Simulation summary

crystal  symmetry  case  theory  remark  computed band gap Eg [eV]  experiment
tetragonal AlYN₂  P4/mmm, tetragonal  same cell size and shape as YScN₂  PW91  -  0.00  -
orthorhombic ordered Hf₀.₂₅Zr₀.₇₅O₂  Amm2, orthorhombic  (010) in-plane biaxial strain of -0.5%  rSCAN  -  4.62  -
monoclinic Ti₂HfGeO₈  P2/m, monoclinic  -  PBEsol0  -  3.98  -
trigonal ScRhLi₂O₄  P3̄m1, trigonal  pressure: 7.5 GPa  DFT-PBE  -  1.13  -
BaPbSn2O6  Amm2  +3% biaxial strain in the (001) plane, other dimensions held  optB88-vdW  -  0.00  -
cubic BAs  -  -  DFT-HSE06  -  1.91  band gap 1.83 eV (zincblende, single crystal, UV-Vis transmission)
L10 AgAu  -  -1.5% [100] uniaxial strain  DFT-PBE  -  0.00  -
trigonal Ga₂AlIn₃P₆  P31m, trigonal  +2% (0001) biaxial strain, out-of-plane dimension fixed  HSE06@PBE  -  1.53  -
monoclinic VTaLi₂N₄  C2/m, monoclinic  -  DFT-PBE  doubtful: the gap is so narrow that the bands may be crossed or inverted  0.12  -
monoclinic In₃AlPAs₃  Pm, monoclinic  pressure: 6 GPa  GW (G₀W₀@PBEsol)  -  1.16  -
monoclinic ordered Sn₀.₇₅Ge₀.₂₅Se  Pm, monoclinic  +1% (001) biaxial strain, out-of-plane dimension fixed  LDA+SOC  -  0.58  -
triclinic Ti₅HfN₆  P1̄, triclinic  -  DFT-PBE  doubtful: it relaxed to a cell whose proportions differ from the given one's by over 8%  0.00  -